Compound & Space group & System & Functional & Volume [Å³/atom] & measured \\
\hline
ScInGa2N4 & P2/m, no. 10 & +2% uniaxial strain along [001] & DFT-PBEsol & 10.7 & - \\
CaLaTi4Ir6 & I4/mmm & - & DFT-PBEsol & 16.4 & - \\
In2ZnSiTe4 & I-42m, no. 121 & - & SevenNet-0 (machine-learned potential) & 31.2 & - \\
TiTaN & P4/nmm, no. 129 & - & DFT (r2SCAN) & 12.7 & - \\
MgCdZn2S4 & I-42m, no. 121 & +1.5% uniaxial strain along [110] & DFT (r2SCAN) & 21.8 & - \\
InGa2PAs2 & P3m1, no. 156 & - & DFT (r2SCAN) & 23.7 & - \\
In5GaP5As & P3m1, no. 156 & +1% biaxial strain in the (11-20) plane & DFT (r2SCAN) & 25.6 & - \\
LuLiSSe & R-3m, no. 166 & - & PET-OMAD-S (machine-learned potential) & 20.8 & - \\
In2SnS & I-42d, no. 122 & - & DFT (r2SCAN) & 31.1 & - \\
SrCaMgAsSb & Cmc21 & - & DFT (LDA) & 27.7 & - \\
Ti2NP & R3m, no. 160 & - & DFT (r2SCAN) & 12.1 & - \\
TaN & P-62m & at 8 GPa & DFT-PBEsol & 11.0 & TaN (P-62m) at ambient pressure: volume 11.34 Å³/atom (diffraction) \\
MgSnS2 & R-3m, no. 166 & at 2 GPa & DFT (LDA) & 20.0 & - \\
TaTi3Au2 & Amm2, no. 38 & - & r2SCAN+D3(BJ)-ATM+SOC & 16.8 & - \\
Y2RuNi3 & R-3m & - & rVV10 & 16.3 & - \\
NbMoVCrC2 & P4mm, no. 99 & - & vdW-DF3-opt1 & 11.4 & - \\